DFT results

HSEsol run on orthorhombic As1 Cl4 Cs10 Nb1 S8 (space group #44) finished: calculated VBM–CBM gap = 3.55 eV
r2SCAN+rVV10 run on tetragonal Ga1 O6 Sr2 Ta1 (211) surface (space group #87) finished: surface energy = 1.66 J m-2
HSE06 with spin-orbit coupling where it matters, at 300 K run on wurtzite-derived MgGeN2 finished: HSE06 density-of-states hole mass mdh = 1.52 m_e
r²SCAN run on hexagonal C15 Re5 Y12 (space group #189) finished: theoretical density = 7.10 g/cm3, decomposition energy (negative if stable) = 4 meV atom⁻¹, atomization energy per atom = 6.80 eV atom⁻¹, DOS at EF = 0.19 per eV per atom
the study of a defect (r2SCAN, against HSE06's band edges, with one trapped carrier's self-interaction removed) run on tetragonal Al1 Cu1 Te4 Zn2 (space group #121), Bi_Te finished: E_f(defect) at EF = (EV + EC)/2 for the most favorable chemical potentials = 1.28 eV
r²SCAN run on monoclinic Al2 Co1 Si2 (space group #12) finished: average energy of a set of vacancies = 0.59 eV
r²SCAN run on hexagonal C3 Cd1 Ti4 (space group #194) finished: V/N = 12.5 Å³/atom
r²SCAN run on orthorhombic Bi1 Cl1 O2 Sr1 (space group #63) finished: V/N = 20.1 Å³/atom
HSE06 run on Bi2MnSe4 (space group C2/m) finished: calculated VBM–CBM gap = 1.46 eV
r²SCAN run on orthorhombic Ba2 N2 Ni3 (120) surface (space group #41) finished: surface energy = 0.81 J m-2
r²SCAN run on monoclinic Na1 O2 Y1 (space group #15) finished: heat of formation = -3.05 eV atom⁻¹
r2SCAN+rVV10 run on CsAsTe2 (space group P21/c) finished: theoretical density = 5.03 g/cm3, decomposition energy (negative if stable) = 32 meV atom⁻¹, atomization energy per atom = 2.77 eV atom⁻¹
r²SCAN run on trigonal Ca9 O2 Sn3 (space group #164) finished: theoretical density = 3.56 g/cm3, decomposition energy (negative if stable) = 20 meV atom⁻¹, atomization energy per atom = 3.88 eV atom⁻¹
r2SCAN+rVV10 run on orthorhombic La1 Mn1 Sb3 (space group #57) (remark: the magnetic order is undecided) finished: net magnetization = 0.65 μB/atom
r2SCAN+rVV10 run on SnGeS3 (space group P21/c) finished: V/N = 24.5 Å³/atom; vs observed: volume = 24.47 Å³/atom (diffraction)
r2SCAN+U run on monoclinic Bi16 Ca1 Ni7 O48 (space group #12) (remark: the magnetic order is undecided) finished: net magnetization = 0.03 μB/atom